Calculations on InGaZnO4 (space group R3m) (+1.5% biaxial strain in the (11-20) plane) with PBEsol yield a calculated smallest direct gap of 1.017 eV. As measured, unstrained InGaZnO4 (R-3m) has a band gap of 3.27 eV (powder, optical gap).
With revM06, we obtain for BaLa2FeS5 (space group I4/mcm) (spins alternating (101) planes) a calculated smallest direct gap of 4.037 eV and a largest spin moment on one atom of 3.535 μB.
Calculations on orthorhombic Al$_{4}$NP$_{2}$As (space group No. 25) with r2SCAN0 yield a calculated smallest direct gap of 2.482 eV.
With r2SCAN, we obtain for monoclinic Bi$_{2}$Sb$_{2}$SeTe$_{5}$ (space group No. 8) (sheared by +3% between the [100] and [010] axes) a calculated smallest direct gap of 0.400 eV.
Calculations on AuScTe2 (space group I-42d) (on the lattice of AgScTe2) with LDA yield a calculated smallest direct gap of 1.220 eV.
With B3PW91, we obtain for monoclinic W$_{2}$Mo$_{2}$Se$_{3}$Te$_{5}$ (space group No. 8) (pressure: 4 GPa) a calculated smallest direct gap of 1.843 eV.
Calculations on andalusite (Al$_{2}$SiO$_{5}$) (pressure: 4 GPa) with evGW@r2SCAN yield a calculated smallest direct gap of 8.593 eV and a median energy of the optical transitions of 17.27 eV. As measured, Al2SiO5 (andalusite, Pnnm) at ambient pressure has a band gap of 9.2 eV (300 K, normal-incidence specular reflectance).
With HSE06@PBE, we obtain for Ba2HfO4 (space group I4/mmm) (-1% biaxial strain in the (110) plane) a calculated smallest direct gap of 5.187 eV.
With r2SCAN, we obtain for orthorhombic indium tungstate a calculated smallest direct gap of 5.104 eV.
Calculations on monoclinic C$_{2}$H$_{6}$Zn (space group No. 14) (cell parameters taken from C$_{2}$H$_{6}$Cd) with r2SCAN+rVV10 yield a calculated smallest direct gap of 4.795 eV.
With HSE06, we obtain for Ca2GeS4 (space group P21/m) (-1.2% uniaxial strain along [001]) a calculated smallest direct gap of 3.368 eV, an energy relative to the unstrained cell of 0.806 meV/atom and a uniaxial stress, positive in tension of -0.863 GPa.
Calculations on Bi2Ge3O9 (space group P63/m) (-3.6% biaxial strain in the (11-20) plane) with HSE06+D3(BJ) yield a calculated smallest direct gap of 4.449 eV.
With TASK, we obtain for orthorhombic GaAl$_{7}$As$_{8}$ (space group No. 25) a calculated smallest direct gap of 2.433 eV.
With rSCAN, we obtain for monoclinic Ge$_{2}$H$_{12}$Al$_{2}$N$_{2}$ (space group No. 14) a calculated smallest direct gap of 3.783 eV.
With DD-r2SCANH, we obtain for monoclinic MgZrSi$_{2}$O$_{7}$ (space group No. 5) a calculated smallest direct gap of 7.960 eV.
Calculations on triclinic C$_{4}$H$_{5}$PO$_{4}$S (space group No. 2) with HSE06+D3(BJ) yield a calculated smallest direct gap of 4.079 eV.
With HSE06, we obtain for CsSrCaO6Br (space group R3) a calculated smallest direct gap of 3.434 eV.
With HSE06, we obtain for Y3Sc3In2N8 (space group P2/m) a calculated smallest direct gap of 1.836 eV.
Calculations on monoclinic Sr$_{2}$GeO$_{2}$S$_{2}$ (space group No. 12) with HSE06 yield a calculated smallest direct gap of 3.462 eV.
With LDA, we obtain for YGaF6 (space group Fm-3m) a calculated smallest direct gap of 6.697 eV.
Calculations on spinel cadmium indate (space group No. 227) with HSE06 yield a calculated smallest direct gap of 2.608 eV.
Calculations on 21R-silicon carbide (sheared by +6.75% between the [1$\bar{1}$00] and [11$\bar{2}$0] axes) with GFN1-xTB (tight binding) yield a calculated smallest direct gap of 2.822 eV. Experimentally, unstrained SiC (cubic, F-43m) has a smallest direct gap of 6.0 eV (300 K).
With PBEsol0, we obtain for rhombohedral TiSn$_{2}$S$_{3}$Se$_{3}$ (space group No. 146) a calculated smallest direct gap of 1.907 eV.
Calculations on cubic Mg$_{6}$PbO$_{8}$ (space group No. 225) with DD-PBE0 yield a calculated smallest direct gap of 4.801 eV.
Calculations on LaInHgS3 (space group Cmcm) (-0.5% uniaxial strain along [100]) with HSE06 yield a calculated smallest direct gap of 1.591 eV.
Calculations on tetragonal InGa$_{6}$P$_{7}$ (space group No. 119) ((110) biaxial strain, ε$_{∥}$ = +2%, ε$_{⊥}$ = 0) with PBEsol yield a calculated smallest direct gap of 1.131 eV.
With PBEsol, we obtain for monoclinic Cd$_{5}$ZnS$_{2}$Te$_{4}$ (space group No. 8) ((001) in-plane biaxial strain of +3%) a calculated smallest direct gap of 0.383 eV.
With RS-DDH, we obtain for orthorhombic BaSr$_{3}$O$_{8}$ (space group No. 69) a calculated smallest direct gap of 5.332 eV.
With HSE06, we obtain for orthorhombic MgZnNa$_{4}$Si$_{2}$Se$_{8}$ (space group No. 38) (pressure: 3 GPa) a calculated smallest direct gap of 2.387 eV.
Calculations on Ga2S3 (space group I41md) (+2% uniaxial strain along [001]) with PBE0 yield a calculated smallest direct gap of 4.282 eV. Experimentally, unstrained Ga2S3 (Cc) has a band gap of 3.4 eV.
With HSEsol, we obtain for Pb4H6Cl10Si4 (space group P-1) (at 4.5 GPa) a calculated smallest direct gap of 2.636 eV.
With LDA, we obtain for trigonal Cd$_{3}$ZnSeTe$_{3}$ (space group No. 156) a calculated smallest direct gap of 0.344 eV.